Calculated properties

Q: What does DFT (PBEsol) give for the ordered Mg0.25Cd0.25Zn0.5Se(010) surface (Cm, No. 8) (8.2 Å thin film)?
A: The calculated minimum vertical band gap is 1.908 eV.

Task: estimate the DFT (PBEsol) result for the Al2B2P3As(11-20) surface (P3m1, No. 156) (7.0 Å thin film).
Answer: calculated minimum vertical band gap 1.076 eV

Task: estimate the HISS+SOC result for the Cs2SrSn2S4(110) surface (C2/m, No. 12) (7.9 Å thin film).
Answer: calculated minimum vertical band gap 2.429 eV

Q: What does HSE03 give for ordered CdSe0.2Te0.8 (I-4m2, No. 119)?
A: The calculated minimum vertical band gap is 1.200 eV.
Experimentally, CdSe0.2Te0.8 (alloy, F-43m) has a band gap of 1.43 eV (photoluminescence).

Task: estimate the hybrid DFT (HSE06) result for a (001)-oriented slab of CaO2 (t ≈ 14 Å, outermost Ca atoms replaced with Ba).
Answer: calculated minimum vertical band gap 2.200 eV

Q: What does SCAN give for LiMgInO3 (Imm2)?
A: The calculated minimum vertical band gap is 3.555 eV.

Q: What does hybrid DFT (HSE06) give for a (001)-oriented slab of CsHg2GaSe4 (about 9 Å thick, orientation given in the ordered crystal's axes, with zinc in place of the outermost mercury)?
A: The calculated minimum vertical band gap is 2.705 eV.

Task: estimate the hybrid DFT (HSE06) result for CaTiF6 (Fm-3m, No. 225).
Answer: calculated minimum vertical band gap 7.133 eV

Q: What does HSE12s give for the InGaNAs(010) surface (Cm, No. 8) (5.5 Å thin film)?
A: The calculated minimum vertical band gap is 1.045 eV.

Q: What does rev-vdW-DF2 give for TeSe2 (R-3m, No. 166) (remark: doubtful: the gap is so narrow that the bands may be crossed or inverted)?
A: The calculated minimum vertical band gap is 0.161 eV.

Q: What does DFT (PBEsol) give for MgGa2SiN4 (I-42m)?
A: The calculated minimum vertical band gap is 2.972 eV.

Q: What does HISS give for the K2HOBr(010) surface (P21/m, No. 11) (6.3 Å thin film)?
A: The calculated minimum vertical band gap is 5.061 eV.

Q: What does GW (G0W0 from PBEsol) give for the ordered Ba0.5Ca0.5Te2(100) surface (P4/nbm, No. 125) (3.4 Å thin film)?
A: The calculated minimum vertical band gap is 2.877 eV.

Task: estimate the r2SCAN+rVV10 result for RhSnTe (P21/c, No. 14).
Answer: calculated minimum vertical band gap 0.484 eV

Q: What does HSE12 give for YInSe3 (P21/m, No. 11)?
A: The calculated minimum vertical band gap is 2.608 eV.

Task: estimate the hybrid DFT (HSE06) result for a (100) film of K2CdGeSe4 (about 8 Å thick (on the ordered crystal's own axes), with Te for the outermost Se).
Answer: calculated minimum vertical band gap 2.305 eV